First-principles data

| Formula | Space group | Case | experimental value | Theory | Remark | Result |
|---|---|---|---|---|---|---|
| Cu3Rb2KAsP | #160 | - | - | N12 | - | computed band gap 1.49 eV |
| SiGe3S4Se4 | P1 | - | - | r2SCAN+D3(BJ)-ATM | - | mean electron mass 1.23 electron masses |
| ZrZnF6 | #148 | - | - | r2SCAN+D3(BJ) | - | static permittivity 7.8 |
| SnAl3Ru4 | #229 | - | - | PBEsol | - | volume 14.0 Å³ per atom |
| Ga5P3As2 | Cm | - | - | PBEsol | - | lattice constant a 12.96 Å; lattice constant b 3.908 Å; lattice constant c 9.567 Å; density 4.660 g/cm³; mean distance to the nearest neighbour 2.372 Å; β of the conventional cell 119.5 ° |
| WTiSe3Te | P3m1 | -4.5% biaxial strain in the (0001) plane | - | rev-vdW-DF2 | - | volume 21.4 Å³ per atom |
| LiZrRhGe | F-43m | - | - | WC | - | energy of formation -0.78 eV per atom |
| L12-ordered CuAu3 | - | +3.6% shear strain between [110] and [001] | - | MS2 | - | energy relative to the unstrained cell 1.936 meV/atom; shear stress 1.657 GPa |
| TaTi2Ru | P4/mmm | - | - | TM | - | energy of formation -0.36 eV per atom |
| LaMn2Ge2N | Cmmm | - | - | HSE03 | - | density of states within about 0.4 eV of the Fermi level 0.419 states/eV per atom; largest spin moment on one atom 3.775 μB |
| MoTaNb2 | #47 | on the lattice of Nb2WMo | - | LDA | - | density of states within about 0.2 eV of the Fermi level 1.043 states/eV per atom; mean Fermi velocity 5.752 10⁵ m/s |
| InLaMgSr | #99 | - | - | SCAN+rVV10 | - | volume 32.5 Å³ per atom |
| ordered LaIn0.5Al0.5 | #123 | - | - | PBEsol | - | energy of formation -0.43 eV per atom |
| NaSc2BiO6 | R3 | - | - | PBEsol | - | static permittivity 15.4 |
| NiSi | #198 | on the lattice of NiGe | - | r2SCAN | - | lowest optical phonon at the zone centre (negative if imaginary) 75.65 cm⁻¹ |
| SnCaS3 | #167 | - | - | SevenNet-0 (machine-learned potential) | - | volume 23.7 Å³ per atom |
| HfCdO3 | #63 | - | - | PBEsol | - | volume 12.1 Å³ per atom |
| ReTi2V9 | #65 | +2% biaxial strain in the (010) plane | - | r2SCAN | - | density of states within about 0.4 eV of the Fermi level 1.447 states/eV per atom; energy relative to the unstrained cell 6.699 meV/atom; mean in-plane stress, positive in tension 3.360 GPa |
| SnZn2AuSr | #107 | - | - | AM05 | - | density of states within about 0.2 eV of the Fermi level 0.366 states/eV per atom |
| GaFe2C | #12 | - | - | OFR2 | not the ground state | density of states within about 0.2 eV of the Fermi level 0.536 states/eV per atom; mean Fermi velocity 2.486 10⁵ m/s; spin polarisation near the Fermi level -3.69 %; largest spin moment on one atom 1.220 μB |
| Ba2LaSbO6 | Fm-3m | on the lattice of Ba2HoSbO6 | - | HSE06+BSE | - | refractive index at 589 nm with excitons 2.059 |
| Pb2CGe | #186 | - | - | PET-MAD-S 1.6 (machine-learned potential) | - | elastic constant C44 23.35 GPa; Poisson's ratio (Hill average) 0.312; longitudinal speed of sound in a polycrystal 3.256 km/s; transverse speed of sound in a polycrystal 1.704 km/s; elastic Debye temperature 193.4 K |
| half-Heusler NiZrGe | #216 | -1.5% biaxial strain in the (001) plane | - | PET-OMat-S (machine-learned potential) | without LO-TO splitting | top optical phonon 255 cm⁻¹ |
| RaSnF6 | R-3 | - | - | PET-MAD-S 1.6 (machine-learned potential) | - | volume 15.4 Å³ per atom |
| Ni2ZrSr | #123 | - | - | PET-OMat-S (machine-learned potential) | - | volume 19.9 Å³ per atom |
| SnGeO3 | #146 | - | - | rVV10 | - | computed band gap 2.62 eV |
| AlMn2ScMg | #119 | - | - | PBEsol | - | computed band gap 0.00 eV |
| TaZrVO6 | #102 | - | - | PET-OMat-S (machine-learned potential) | - | lowest optical phonon at the zone centre (negative if imaginary) 52.02 cm⁻¹ |
| AlB2-type HfB2 | #191 | - | - | optB88-vdW | - | density of states within about 0.4 eV of the Fermi level 0.100 states/eV per atom |
| Cu2BeCl4 | #121 | - | - | HSE06 | - | volume 21.1 Å³ per atom |
| A15 Mo3Pt | Pm-3n | - | volume = 15.50 Å³/atom (diffraction) | PET-MAD-S 1.6 (machine-learned potential) | - | volume 15.5 Å³ per atom |
| GaAlSrGe2 | #119 | - | - | PET-MAD-S 1.6 (machine-learned potential) | doubtful: it relaxed to a cell whose proportions differ from the given one's by over 8%; without LO-TO splitting | top optical phonon 280 cm⁻¹ |